Within GGA-PBEsol, Ta2W3 (space group Fmmm) (-1% uniaxial strain along [100]) is found to have a cell volume per atom of 16.3 A^3/atom.
SrAl2TiO6 (space group R32) was studied in MACE-MPA-0+D3(BJ) (machine-learned potential), where its cell volume per atom equals 10.1 A^3/atom.
hcp Co (space group No. 194) (-1.6% biaxial strain in the (0001) plane) was studied in GGA-PBEsol, where its cell volume per atom equals 10.1 A^3/atom. As measured, unstrained Co (P63/mmc) has a volume of 11.08 Å³/atom (diffraction).
trigonal Nb3MoCrN5 (space group No. 156) (at 6 GPa) was studied in GGA-PBEsol, where its cell volume per atom equals 9.8 A^3/atom.
monoclinic Sn2Si4C5Ge (space group No. 6) (-2.4% uniaxial strain along [100]) was studied in r²SCAN, where its cell volume per atom equals 13.1 A^3/atom.
Within SevenNet-0 (machine-learned potential), orthorhombic TiSO5 (space group No. 62) is found to have a cell volume per atom of 14.2 A^3/atom. When it is measured, the volume is 12.95 Å³/atom (298 K, diffraction).
Within EAM (force field), TiAl (space group P-6m2) (+0.8% biaxial strain in the (11-20) plane) is found to have a cell volume per atom of 17.8 A^3/atom.
B2 RuAl (space group Pm-3m) was studied in r²SCAN+SOC, where its cell volume per atom equals 13.3 A^3/atom. Measurements on RuAl (Pm-3m) find a volume of 13.39 Å³/atom (diffraction).
rhombohedral CaNiCr3O8 (space group No. 166) was studied in PBE+U, where its cell volume per atom equals 13.0 A^3/atom.
Within vdW-DF-cx, cubic diamond (C) (-1% uniaxial strain along [001]) is found to have a cell volume per atom of 5.7 A^3/atom. Measurements on unstrained C (Fd-3m) find a volume of 5.67 Å³/atom (283 K, diffraction).
Within GGA-PBEsol, tetragonal PbTiO3 (space group No. 99) (remark: doubtful: it relaxed to a cell whose proportions differ from the given one's by over 8%) is found to have a cell volume per atom of 12.7 A^3/atom. Experimentally, PbTiO3 (P4mm) has a volume of 12.68 Å³/atom (298 K, diffraction).
cadmoselite (CdSe) (+3% uniaxial strain along [11-20]) was studied in MACE-MPA-0+D3(BJ) (machine-learned potential), where its cell volume per atom equals 29.1 A^3/atom. Measurements on unstrained CdSe (P63mc) find a volume of 28.05 Å³/atom (diffraction).
Within WC, Cd3SeTe2 (space group Imm2) (-1.5% biaxial strain in the (010) plane) is found to have a cell volume per atom of 31.8 A^3/atom.
Within GGA-PBE, CsCl-type TaMo is found to have a cell volume per atom of 16.8 A^3/atom.
Within MACE-MPA-0 (machine-learned potential), orthorhombic PtAl7 (space group No. 47) is found to have a cell volume per atom of 15.9 A^3/atom.
Within GGA-PBEsol, orthorhombic MgZrN2 (space group No. 46) is found to have a cell volume per atom of 17.3 A^3/atom.